Computed values

Co2PdNi2 (space group R-3m), at 10 GPa by PBE → density of states within about 0.2 eV of the Fermi level 1.167 states/eV per atom, spin polarisation near the Fermi level -72.07 %, largest spin moment on one atom 1.725 μB
SiGe2 (space group P3m1) by r2SCAN → calculated smallest direct gap 0.778 eV
MgHf2O5 (space group Cmcm) by PBEsol → lattice constant a 3.935 Å, lattice constant b 10.26 Å, lattice constant c 10.36 Å, density 7.329 g/cm³, mean distance to the nearest neighbour 2.008 Å, shortest distance from Mg to its first shell of neighbours 1.997 Å
CdMg3O4 (space group P-4m2) by HSE06@PBE → calculated band gap 3.09 eV
tetragonal GeSi₄C₅ (space group I4̄m2, #119), at the lattice parameters of SnSi₄C₅ by GFN1-xTB (tight binding) → hole mass (harmonic mean over directions) 0.689 m_e
VNbC2 (space group Fd-3m) by PBEsol → density of states within about 0.4 eV of the Fermi level 0.465 states/eV per atom
monoclinic Zr₄Cr₃N₇ (space group C2/m, #12), under uniaxial strain of -3% in the [100] direction, other dimensions fixed by PBEsol → density of states within about 0.4 eV of the Fermi level 0.344 states/eV per atom, spin polarisation near the Fermi level -5.65 %, largest spin moment on one atom 2.444 μB, energy relative to the unstrained cell 16.33 meV/atom, uniaxial stress, positive in tension -16.99 GPa
rhombohedral Cd₄SSeTe₂ (space group R3m, #160) by r2SCAN → calculated smallest direct gap 0.537 eV
tetragonal Sr₂TiHfO₆ (space group P4/mmm, #123) by r2SCAN → volume 12.9 Å³/atom
orthorhombic K₂CuSb (space group Cmcm, #63), (001) plane strained biaxially by +2%, remaining dimensions unchanged by PET-OMAD-S (machine-learned potential) → energy relative to the unstrained cell 3.264 meV/atom, mean in-plane stress, positive in tension 0.797 GPa
rock-salt barium sulfide, uniaxial strain ∥ [001]: -1% by PBEsol → density 4.441 g/cm³, mean distance to the nearest neighbour 3.140 Å, shortest distance from S to its first shell of neighbours 3.140 Å, longest distance from S to its first shell of neighbours 3.176 Å, mean transverse strain 0.146 %; vs experiment: unstrained BaS (cubic, Fm-3m): density 4.25 g/cm³ (298 K)
HfTa2O6 (space group P-3m1) by PBEsol → density of states within about 0.2 eV of the Fermi level 0.335 states/eV per atom
Cd5ZnS5Se (space group P3m1) by PET-OMAD-S (machine-learned potential) → volume 24.3 Å³/atom
hexagonal KYAg₁₀ (space group P6/mmm, #191), uniaxial strain ∥ [11̄00]: -0.8% by vdW-DF → density of states within about 0.4 eV of the Fermi level 0.410 states/eV per atom
AlB2N3 (space group Cm), +2% uniaxial strain along [001] by HSE06@PBE → calculated smallest direct gap 4.763 eV
Ga3AsP2O12 (space group C2), +1.6% biaxial strain in the (100) plane by r2SCAN → energy relative to the unstrained cell 1.760 meV/atom, mean in-plane stress, positive in tension 1.333 GPa
monoclinic ZrPt₃Se₈ (space group P2/m, #10), at 6 GPa by PBE+D3(BJ) → longest distance from Pt to its first shell of neighbours 2.588 Å, change in volume -8.736 %
hexagonal Ta₂CN (space group P6̄m2, #187) by PBE (remark: without LO-TO splitting) → highest zone-center phonon frequency 668 cm-1
ZrO2 (space group P42/nmc), -1.5% biaxial strain in the (001) plane by PBE → volume 11.3 Å³/atom; vs experiment: unstrained ZrO2 (P42/nmc): volume 11.13 Å³/atom (diffraction)
wurtzite beryllium telluride (space group P6₃mc, #186), +0.75% biaxial strain parallel to (0001) by HSEsol → calculated band gap 2.88 eV; vs experiment: unstrained BeTe (F-43m): band gap 2.8 eV (indirect)
tetragonal tungsten disilicide (space group I4/mmm, #139), -1.2% biaxial strain parallel to (001) by PBE (remark: without LO-TO splitting) → highest zone-center phonon frequency 441 cm-1; vs experiment: WSi2 (I4/mmm): highest zone-centre phonon 450 cm⁻¹ (film, Raman scattering)
tetragonal HfCr₂N₃ (space group I4/mmm, #139) by PBE → formation energy -0.81 eV/atom
Au2C3I (space group R-3m), on the lattice of Au2O3I by PBEsol → density of states within about 0.4 eV of the Fermi level 0.423 states/eV per atom
orthorhombic In₃P₂As (space group Imm2, #44) by PBEsol → transverse speed of sound in a polycrystal 2.446 km/s, elastic Debye temperature 273.3 K